Computed values

| Compound | Symmetry | System | Functional | Cell volume per atom [A^3/atom] | observed |
|---|---|---|---|---|---|
| Sr4Zn | #139 | (100) biaxial strain, ε = +2.4% | DFT-LDA | 37.9 | - |
| Sr6Al2O | #225 | - | vdW-DF | 33.8 | - |
| NdIrInGa4 | #123 | - | GGA-PBEsol | 19.0 | - |
| Co2Al3 | P-3m1 | - | OFR2 | 13.2 | - |
| TaMo | C2/m | - | r2SCAN+SOC | 16.7 | - |
| CsIO3 | #160 | - | GGA-PBEsol | 19.6 | volume = 20.37 Å³/atom (296 K, diffraction) |
| Ti2S3Se | #12 | - | rev-vdW-DF2 | 19.5 | - |
| γ-MoNi3 | - | (010) biaxial strain, ε = -1.2% | r²SCAN | 11.4 | unstrained MoNi3 (Pmmn): volume = 11.90 Å³/atom (diffraction) |